[BEEF-vdW] rhombohedral FrKI2 (space group R-3m, No. 166), (0001) plane strained biaxially by -3%: cell volume per atom = 54.4 Å³ per atom
[r2SCAN] rhombohedral ordered In0.6Ga0.4Sb (space group R3m, No. 160): cell volume per atom = 32.7 Å³ per atom
[PBEsol] tetragonal osmium(IV) oxide (space group P42/mnm, No. 136): cell volume per atom = 10.5 Å³ per atom [measured: volume 10.75 Å³/atom (diffraction)]
[PBEsol] rhombohedral In6AlP4As3 (space group R3m, No. 160): cell volume per atom = 25.8 Å³ per atom